Simulation summary

According to TASK, monoclinic nickel(II) tungstate (NiWO4) (No. 14) has a maximum spin magnetic moment on a single atom of 1.683 μB. Experimentally, NiWO4 (P2/c) has an ordered moment of 2.25 μB (single crystal, for Ni, single-crystal neutron diffraction).
At the PBEsol+SOC level, tetragonal CePt2RhB (No. 123) shows a maximum spin magnetic moment on a single atom of 0.473 μB and a maximum absolute m_orb over all atomic sites of 0.433 μB.
At the PBEsol+SOC level, tetragonal EuFCl (No. 129) (remark: doubtful) shows a maximum spin magnetic moment on a single atom of 6.640 μB and a maximum absolute m_orb over all atomic sites of 0.053 μB.
According to HSE06, NbCr2Se2S4 (Cm) has a maximum spin magnetic moment on a single atom of 3.033 μB.
According to DD-r2SCANH, MnCdAl4O8 (F-43m) has a maximum spin magnetic moment on a single atom of 4.566 μB.
At the HSE06 level, the (010) face of monoclinic LaNiO3 (No. 15) (8.2 Å thick film) shows a maximum spin magnetic moment on a single atom of 1.094 μB.
At the HISS level, the Hf_Nb defect (site 2 of 5) in monoclinic Nb5CrCN5 (No. 6) (site fraction 1/10) (remark: not the ground state) shows a maximum spin magnetic moment on a single atom of 3.133 μB.
According to HISS, monoclinic Hf5CrN6 (No. 10) has a maximum spin magnetic moment on a single atom of 2.469 μB.
According to r2SCAN, Rb substituting for Sr in Sr2CoTaO6 (Fm-3m) (1 in 8) (remark: doubtful: the cells may be in different spin or electronic states, so their differences needn't come from the stated change) has a maximum spin magnetic moment on a single atom of 3.136 μB.
According to HSEsol, the (10-10) face of trigonal WTi2O6 (No. 162) (4.3 Å thick film) has a maximum spin magnetic moment on a single atom of 0.505 μB.
According to r2SCAN+D3(BJ)-ATM, monoclinic IrS2O8 (No. 12) has a maximum spin magnetic moment on a single atom of 0.502 μB.
According to HSE12s, the (010) face of double perovskite Y2CoMnO6 (5.6 Å thick film) has a maximum spin magnetic moment on a single atom of 3.416 μB.